- α-B (R-3m), at 7.5 gigapascals: DD-RSH-CAM calculated smallest valence-to-conduction band gap at the same k-point 2.325 eV [measured: B (amorphous): smallest direct gap 2.08 eV (298 K, onset of direct absorption, tentative assignment, 0.37 um film, optical absorption)]
- BeZn4Se5 (I-4): HISS calculated smallest valence-to-conduction band gap at the same k-point 3.330 eV
- monoclinic Ba2PbSe3SrTe (Pm): DD-r2SCANH calculated smallest valence-to-conduction band gap at the same k-point 3.335 eV
- 3R-WSe2 (R3m): MS1 calculated smallest valence-to-conduction band gap at the same k-point 1.646 eV [measured: WSe2 (P63/mmc): smallest direct gap 1.69 eV (as the energy of the A exciton, extrapolated to 0 K, by reflectance contrast spectroscopy, on a flake 20 nm thick)]
- rhombohedral ISbSr2 (R-3m): WC calculated smallest valence-to-conduction band gap at the same k-point 1.298 eV
- monoclinic Cu2GeS3, under biaxial strain of +1% in the (010) plane: M06-SX calculated smallest valence-to-conduction band gap at the same k-point 1.481 eV [measured: unstrained Cu2GeS3 (Cc): band gap 1.59 eV (exciton photoluminescence)]
- monoclinic CaSe2 (C2/c): SOGGA11-X calculated smallest valence-to-conduction band gap at the same k-point 3.321 eV
- Cu2ZnGeSe2Te2 (Fmm2): HSE (remark: doubtful) calculated smallest valence-to-conduction band gap at the same k-point 0.396 eV
- Hg2Be3S2Te3 (Imm2): HISS calculated smallest valence-to-conduction band gap at the same k-point 1.185 eV
- trigonal Ga2S3TeTl2 (P3m1), at 1 gigapascals: HSE06+D3(BJ) calculated smallest valence-to-conduction band gap at the same k-point 0.714 eV
- monoclinic O3S (P21/c): HSE06+D3(BJ) calculated smallest valence-to-conduction band gap at the same k-point 7.846 eV
- monoclinic Al4As2InSb3 (Cm): optB88-vdW calculated smallest valence-to-conduction band gap at the same k-point 0.922 eV